DFT results

* monoclinic SnGe [C2/m]: revTPSS (remark: doubtful) mean Fermi velocity ⟨v$_F$⟩ 8.802 10⁵ m/s
* tetragonal Mo$_2$NiCo [P4/mmm], with the lattice vectors of Mo$_2$RhCo: BLYP (remark: doubtful) mean Fermi velocity ⟨v$_F$⟩ 2.987 10⁵ m/s
* hexagonal tungsten monocarbide (WC) [P6$_3$/mmc]: MS1 (remark: doubtful) mean Fermi velocity ⟨v$_F$⟩ 3.736 10⁵ m/s
* δ-titanium(II) hydride [Fm$\bar{3}$m], ε_[110] = +2%, uniaxial: PBEsol (remark: doubtful) mean Fermi velocity ⟨v$_F$⟩ 2.273 10⁵ m/s
* tetragonal Pt$_2$CuGa [P4/mmm]: PBEsol (remark: doubtful) mean Fermi velocity ⟨v$_F$⟩ 5.183 10⁵ m/s
* NbAu2 [P6/mmm], -3% biaxial strain in the (11-20) plane: r²SCAN (remark: doubtful) mean Fermi velocity ⟨v$_F$⟩ 6.067 10⁵ m/s
* α-titanium [P6$_3$/mmc]: HSEsol mean Fermi velocity ⟨v$_F$⟩ 4.695 10⁵ m/s
* tetragonal Ni$_3$Fe [I4/mmm], with the lattice vectors of Ni$_3$Al: r2SCAN+rVV10 mean Fermi velocity ⟨v$_F$⟩ 2.811 10⁵ m/s, spin polarization around the Fermi energy -68.50 %, maximum spin magnetic moment on a single atom 3.136 μ_B; vs expt.: unstrained Ni3Fe (Pm-3m): ordered moment = 2.75 μB (for Fe, neutron diffraction)
* L12 TiPt$_3$, ε_[110] = -3%, uniaxial: PBEsol mean Fermi velocity ⟨v$_F$⟩ 2.544 10⁵ m/s, strain energy per atom 16.39 meV per atom, uniaxial stress σ (positive in tension) -12.41 GPa
* PtTe2 [P-3m1], +1% biaxial strain in the (0001) plane: PBEsol (remark: doubtful) mean Fermi velocity ⟨v$_F$⟩ 5.398 10⁵ m/s
* YbPd2Pt [P4/mmm], +1.6% biaxial strain in the (001) plane: HSE06 mean Fermi velocity ⟨v$_F$⟩ 2.355 10⁵ m/s, strain energy per atom 3.248 meV per atom, mean in-plane stress σ$_∥$ (positive = tensile) 1.853 GPa
* rhombohedral CuInSTe [R3m]: optB88-vdW (remark: doubtful) mean Fermi velocity ⟨v$_F$⟩ 3.427 10⁵ m/s
* tetragonal Ga$_2$TeS [P4/mmm]: AM05 (remark: doubtful) mean Fermi velocity ⟨v$_F$⟩ 8.992 10⁵ m/s
* L12 Ni3Sn [Pm-3m], -0.5% biaxial strain in the (001) plane: optB88-vdW mean Fermi velocity ⟨v$_F$⟩ 1.412 10⁵ m/s
* LuPo [P63/mmc]: HISS (remark: doubtful) mean Fermi velocity ⟨v$_F$⟩ 5.223 10⁵ m/s
* L10 AuCu, ε_[110] = +0.8%, uniaxial: PBEsol (remark: doubtful) mean Fermi velocity ⟨v$_F$⟩ 9.261 10⁵ m/s